DFT results

Calculations on MgSn3 [P63/mmc] with GGA-PBEsol (remark: without LO-TO splitting) yield a highest optical phonon frequency at Γ of 163 cm-1.
Calculations on B2 MnNi [Pm-3m] (-1% equibiaxial strain in (001)) with GGA-PBE (remark: without LO-TO splitting) yield a highest optical phonon frequency at Γ of 247 cm-1.
Calculations on rock salt LiF (+0.8% uniaxial strain parallel to [001]) with GGA-PBEsol (remark: without LO-TO splitting) yield a highest optical phonon frequency at Γ of 312 cm-1. Experiment gives unstrained LiF (Fm-3m) a highest zone-centre phonon of 305.2 cm⁻¹.
With PET-OMAD-S (machine-learned potential), we obtain for ordered Na2Mg0.5Cd0.5 [I422] (remark: without LO-TO splitting) a highest optical phonon frequency at Γ of 228 cm-1.
With SevenNet-0 (machine-learned potential), we obtain for NaLaTiNbO6 [F-43m] (remark: without LO-TO splitting) a highest optical phonon frequency at Γ of 755 cm-1.
With GGA-PBE, we obtain for galena (PbS) (+0.5% equibiaxial strain in (001)) (remark: without LO-TO splitting) a highest optical phonon frequency at Γ of 51 cm-1. As measured, unstrained PbS (Fm-3m) has a highest zone-centre phonon of 65 cm⁻¹ (at 300 K).
Calculations on ZrSiC2 [R3m] with GGA-PBEsol (remark: without LO-TO splitting) yield a highest optical phonon frequency at Γ of 765 cm-1.
With r²SCAN, we obtain for LaPd2Ge2 [I4/mmm] (at 6 GPa) (remark: without LO-TO splitting) a highest optical phonon frequency at Γ of 246 cm-1.
Calculations on TiSiC2 [P3m1] (+1% uniaxial strain along [0001]) with PET-MAD-S 1.6 (machine-learned potential) (remark: without LO-TO splitting) yield a highest optical phonon frequency at Γ of 786 cm-1.
With GGA-PBEsol, we obtain for hcp Al [P63/mmc] (remark: without LO-TO splitting) a highest optical phonon frequency at Γ of 309 cm-1.
Calculations on CuAgF2 [P4/mmm] with SevenNet-l3i5 (machine-learned potential) (remark: without LO-TO splitting) yield a highest optical phonon frequency at Γ of 260 cm-1.
With PET-OMat-S (machine-learned potential), we obtain for ordered Cd0.5Zn0.5O [P3m1] (+1% equibiaxial strain in (0001)) (remark: without LO-TO splitting) a highest optical phonon frequency at Γ of 501 cm-1.
Calculations on Co5Pd3SiGe3 [P3m1] with MACE-MPA-0 (machine-learned potential) (remark: without LO-TO splitting) yield a highest optical phonon frequency at Γ of 302 cm-1.
Calculations on rock salt NaI (-3% uniaxial strain parallel to [111]) with r²SCAN (remark: doubtful: differences from other cells or methods may come from unequal k-meshes, smearings or other settings; without LO-TO splitting) yield a highest optical phonon frequency at Γ of 119 cm-1. Experiment gives NaI (Fm-3m) a highest zone-centre phonon of 115 cm⁻¹ (film, far-infrared transmission).
Calculations on InAg [C2/m] (under biaxial strain of +3% in the (001) plane, other dimensions fixed) with r²SCAN (remark: without LO-TO splitting) yield a highest optical phonon frequency at Γ of 142 cm-1.
Calculations on NiPtGeSi [Pm] with MACE-MPA-0 (machine-learned potential) (remark: without LO-TO splitting) yield a highest optical phonon frequency at Γ of 368 cm-1.
With PET-MAD-S 1.6 (machine-learned potential), we obtain for Ti3VC2N2 [Cm] (remark: without LO-TO splitting) a highest optical phonon frequency at Γ of 685 cm-1.
Calculations on CuPt-ordered InP0.5As0.5 [R3m] with GFN1-xTB (tight binding) (remark: without LO-TO splitting) yield a highest optical phonon frequency at Γ of 327 cm-1.
Calculations on TaP [I4_1md] with GGA-PBEsol (remark: without LO-TO splitting) yield a highest optical phonon frequency at Γ of 409 cm-1. In the lab, TaP (I41md) shows a highest zone-centre phonon of 410.9 cm⁻¹ (non-centrosymmetric body-centred tetragonal (NbAs type), single crystal, 300 K, polarized micro-Raman).
With GGA-PBEsol, we obtain for trigonal K2GeF6 (remark: without LO-TO splitting) a highest optical phonon frequency at Γ of 582 cm-1. Experiment gives it a highest zone-centre phonon of 630 cm⁻¹ (powder, Raman).
With EAM (force field), we obtain for PtCo3Fe2 [Cmmm] (remark: without LO-TO splitting) a highest optical phonon frequency at Γ of 319 cm-1.
Calculations on ordered SnS0.5Se0.5 [R-3m] (under biaxial strain of -3% in the (10-10) plane, other dimensions fixed) with LDA (remark: without LO-TO splitting) yield a highest optical phonon frequency at Γ of 202 cm-1.
With EAM (force field), we obtain for MoTa [Cmmm] (+2.25% equibiaxial strain in (100)) (remark: without LO-TO splitting) a highest optical phonon frequency at Γ of 210 cm-1.
Calculations on alpha-Ti (under biaxial strain of +1.5% in the (0001) plane, other dimensions fixed) with MEAM (force field) (remark: without LO-TO splitting) yield a highest optical phonon frequency at Γ of 246 cm-1.